MoS2 (molybdenum sulfide), two-dimensional structure, in-plane uniaxial ε = -1.6%, ⊥ shortest lattice translation by PBEsol -> calculated band-gap energy 1.9 eV
HfCrCN in P3m1, no. 156 by PBEsol (remark: without LO-TO splitting) -> maximum zone-center phonon frequency (no LO-TO splitting) 730 cm-1
B27-TiB by r2SCAN -> V/N 11 A^3/atom [observed: volume 10.67 Å³/atom (diffraction)]
Mg3ZnO4 (magnesium zinc oxide) in P4/mmm, no. 123 by PBEsol -> V/N 9 A^3/atom
K2La2Ti3O10 (potassium lanthanum titanium oxide) in I4/mmm, no. 139 by PBE -> me* 0.64 m_0
CaMnF4 (calcium manganese fluoride) in I4/mcm, no. 140, +2.4% equibiaxial strain in (001) by PBEsol+U -> max. atomic spin moment ms 4.740 μB
AlWMo2 intermetallic in P2/m, no. 10, (100) biaxial strain, ε∥ = +1.6%, ε⊥ = 0 by r2SCAN -> mean NN distance 2.685 Å, shortest W–neighbor distance in the first coordination shell 2.712 Å, maximum distance from W to its first-shell neighbors 2.765 Å
HfSnSe4 in P-3m1 by HSE06 -> calculated direct band gap 1.659 eV
Al5GaN6 (aluminum gallium nitride) in P4/mmm, no. 123 by HSE06@PBE -> calculated band-gap energy 4.1 eV
Zn2SeTe in R3m, no. 160 by HSE03 -> calculated direct band gap 1.383 eV [observed: ZnSe0.5Te0.5 (alloy, F-43m): band gap 2.12 eV]
DyFe6Ni4Si2 (dysprosium iron nickel silicide) in Immm, no. 71 by PBE -> V/N 12 A^3/atom
VOCl in Pmmn, -2.4% biaxial strain in the (001) plane by rev-vdW-DF2 -> V/N 16 A^3/atom [observed: unstrained VOCl (Pmmn): volume 16.44 Å³/atom (diffraction)]
PdNiZn2 intermetallic in Pmmm, no. 47, under +2.4% shear between [100] and [001] by PET-OMat-S (machine-learned potential) (remark: without LO-TO splitting) -> maximum zone-center phonon frequency (no LO-TO splitting) 222 cm-1
sudburyite (PdSb) in P63/mmc by PBEsol (remark: without LO-TO splitting) -> maximum zone-center phonon frequency (no LO-TO splitting) 205 cm-1
Ti2NbHfSi4 (titanium niobium hafnium silicide) in Pmmm, no. 47 by PET-OMat-S (machine-learned potential) -> formation energy -0.5 eV per atom
YLaAl2O6 in R3, on the lattice of YLuAl2O6 by PBEsol -> directional harmonic mean hole mass ⟨1/mh*⟩⁻¹ 1.895 m_0
Cd3ZnS4 (cadmium zinc sulfide) in P-43m, no. 215, -1% equibiaxial strain in (001) by PBEsol -> energy relative to the unstrained structure 0.850 meV/atom, mean in-plane stress σ∥ (positive = tensile) -0.595 GPa
Na2CuClBr2 in P3m1 by LDA -> formation energy -1.4 eV per atom
SrCo2Ge2O7 in Pmn21, no. 31 by PBE+U -> max. atomic spin moment ms 2.680 μB
TiNbCl6 (titanium niobium chloride) in Fm-3m, no. 225 by PBEsol -> density ρ 2.716 g/cc, mean NN distance 2.371 Å, cell parameter a 9.526 Å, mean bond length between the Ti site and its 6 nearest neighbours 2.367 Å
rock-salt HfC in Fm-3m by PBEsol -> bulk modulus K 256 GPa [observed: bulk modulus 243 GPa (rock salt, single crystal, from measured single-crystal elastic constants)]
LaAlGe (lanthanum aluminum germanide) in P-6m2, no. 187 by PBEsol (remark: doubtful) -> DOS near EF (about ±0.2 eV) 0.169 states/eV per atom
Ni2AlAs in Pmc21, -3% biaxial strain in the (010) plane by AM05 -> V/N 13 A^3/atom
BaCaTi2O6 (barium calcium titanium oxide) in Pm, no. 6 by LDA -> cell parameter a 3.863 Å, cell length b 5.510 Å, length of lattice vector c 5.546 Å, density ρ 5.192 g/cc, mean NN distance 2.016 Å, lattice angle β of the conventional cell 90.30 degrees